First-principles data

Ga3CoLu2 [P-3m1] by r2SCAN meta-GGA → average volume per atom 18.0 Å3/atom [measured: Ga3CoLu2 (P63/mmc): volume = 18.46 Å³/atom (diffraction)]
MnSr2O4 [I4/mmm] by r2SCAN+U → average volume per atom 12.8 Å3/atom [measured: volume = 12.80 Å³/atom (diffraction)]
HgAg2SiO4 [Pmn2_1] by r2SCAN meta-GGA → average volume per atom 14.3 Å3/atom
SnPtS [Pca2_1] by r2SCAN meta-GGA → average volume per atom 19.5 Å3/atom
Tl3Pt2 [R-3c] by r2SCAN meta-GGA → average volume per atom 24.9 Å3/atom
AlGeP [P3m1] by r2SCAN meta-GGA → average volume per atom 21.4 Å3/atom
Pt4Ce3 [R-3] by r2SCAN meta-GGA → average volume per atom 22.2 Å3/atom
ordered W0.5Mo0.5 [Fd-3m] by MS2 → average volume per atom 15.5 Å3/atom